DFT-LDA gives a thin film exposing the (112̄0) face of InSc₂S (thickness: approx. 9 Å, indexing: ordered cell, substitution: Te for outermost S) a work function of 3.4 eV.
HSE predicts that Nb₂TaTiN₄(110) (space group P4mm) (8.6 Å slab) has a density of states within about 0.2 eV of the Fermi level of 0.318 states/eV per atom.
HSE predicts that GaAgSc (space group P31m) has a density of states within about 0.4 eV of the Fermi level of 0.325 states/eV per atom.
SevenNet-0 (machine-learned potential) predicts that a neutral interstitial O atom in AgRbSiF₆ (space group P312) (pure-element reservoirs, 27-atom supercell) has a formation energy of 1.4 eV.
HSE gives Tl substituting for Al (5-fold site) in CaZn2Al2 (space group Cmme) (1 in 12) a substitution energy of 0.3 eV.
rVV10 predicts that a sheet of InClBr2 (space group P1) (1 layer) has an ionization energy of 7.5 eV.
PET-OMAD-S (machine-learned potential) predicts that the (11-20) surface of TaMoN2 (space group P-6m2) (4.3 Å film) has a surface energy of 2.6 J/m².
PBEsol+DMFT gives Ni₄Pt₃Co (space group C2) a largest lasting moment of a d shell in the paramagnet of 1.525 μB, a largest instantaneous moment of a d shell of 1.871 μB and a mass enhancement of the quasiparticles of 2.615.
HSE predicts that RuTaP (space group Pnma) has a density of states within about 0.4 eV of the Fermi level of 0.192 states/eV per atom.
r2SCAN+SOC predicts that Zn₂CuPdBa₄ (space group P6̄m2) has a density of states within about 0.4 eV of the Fermi level of 0.840 states/eV per atom.
GGA-PBEsol predicts that Fe replacing Rh in Co₂RhTi (space group P4/mmm) (on 1 of 8 sublattice sites) has a density of states within about 0.4 eV of the Fermi level of 1.270 states/eV per atom, a spin polarisation near the Fermi level of -6.24 %, a net spin moment of the cell of 3.365 μB and a largest spin moment on one atom of 1.674 μB.
GGA-PBEsol predicts that MnZrGe₂ (space group P4/nmm) has a density of states within about 0.4 eV of the Fermi level of 0.495 states/eV per atom, a spin polarisation near the Fermi level of 10.94 % and a largest spin moment on one atom of 2.070 μB.
r²SCAN predicts that Rb₂Cs₃I₅(100) (space group C2/m) (7.6 Å slab) has an electron affinity of 1.5 eV.
GGA-PBEsol predicts that ZrHf₂CN₂ (space group Immm) has a lowest optical phonon at the zone centre (negative if imaginary) of 139.2 cm⁻¹.
r2SCAN+D3(BJ)-ATM gives Si replacing Ga (site 1 of 2) in Ga₄ZnGeN₆ (space group Cm) (on 1 of 12 sublattice sites) a substitution energy of 0.7 eV.
r²SCAN gives PdMn₂Sc₃Ge₃(010) (space group Amm2) (22.5 Å slab) (remark: not the ground state) a magnetic moment of 0.9 μB per atom.
HSE12s gives Zn₆AuPt₂(010) (space group C2/m) (3.8 Å slab) a work function of 4.0 eV.
r²SCAN gives Nb₅Se₄ (space group I4/m) a lattice constant a of 9.938 Å and a lattice constant c of 3.454 Å. In the lab, Nb5Se4 (I4/m) shows a = 9.852 Å (298 K, powder X-ray diffraction).
optB88-vdW predicts that a neutral Ni-on-Ti antisite (site 2 of 2) in Al₂GaNiRh₂Ti₃ (space group Amm2) (pure-element reservoirs, 27-atom supercell) (remark: doubtful: it includes the strain energy of another functional's geometry) has a formation energy of 1.4 eV.
r²SCAN gives MgCa₃O₄ (space group Cmmm) a lattice constant a of 6.602 Å, a lattice constant b of 9.329 Å and a lattice constant c of 3.302 Å.
r²SCAN gives Pt₂TaSi₃(010) (space group Pmc2₁) (9.3 Å slab) a computed band gap of 0.0 eV.
BLYP predicts that Sn₂Au₃Sb₂ (space group C2/m) has a computed band gap of 0.0 eV.
mBEEF predicts that Si replacing Ga (site 1 of 3) in Al₃Ga₄InLa₂ (space group P4̄m2) (on 1 of 12 sublattice sites) has a density of states within about 0.4 eV of the Fermi level of 0.458 states/eV per atom.
r2SCAN+D3(BJ) predicts that Ge replacing Ga (site 1 of 4) in Al₃Ga₄As₆Sb (space group R3m) (on 1 of 12 sublattice sites) (remark: doubtful) has a net spin moment of the cell of 0.237 μB and a largest spin moment on one atom of 0.035 μB.
r²SCAN predicts that In₈Te₂Se₃S₃ (space group Pm) has a computed widest gap near the Fermi level of 0.942 eV and a computed gap between filled and empty levels of 0.942 eV.
TASK predicts that Y₃Ca₃AsP₂S₃ (space group Cm) (remark: doubtful) has an electron effective mass of 0.34 electron masses.
r²SCAN gives TiHfMgO₅ (space group Cmc2₁) a volume of 12 Å³ per atom.
WC+SOC gives P replacing Sb in Sc₂SbBi (space group P6₃/mmc) (with 25% phosphorus) a density of states within about 0.4 eV of the Fermi level of 0.358 states/eV per atom.
r²SCAN predicts that Cr12PdRh3 (space group Fm-3) has a volume of 12 Å³ per atom.
HSEsol predicts that In₂Ni₉Sc (space group C2/m) (remark: doubtful: the run may have ended in a false, metastable or unconverged electronic or spin state) has a density of states within about 0.4 eV of the Fermi level of 0.317 states/eV per atom, a spin polarisation near the Fermi level of -12.29 % and a largest spin moment on one atom of 1.008 μB.
GGA-PBEsol predicts that Ag₂CaGeSi (space group I4mm) has a lowest optical phonon at the zone centre (negative if imaginary) of 85.62 cm⁻¹.
N12-SX predicts that Tl₂FrCl₃(100) (space group I4/mmm) (9.4 Å slab) (remark: doubtful: it includes the strain energy of another functional's geometry) has a surface energy of 0.1 J/m².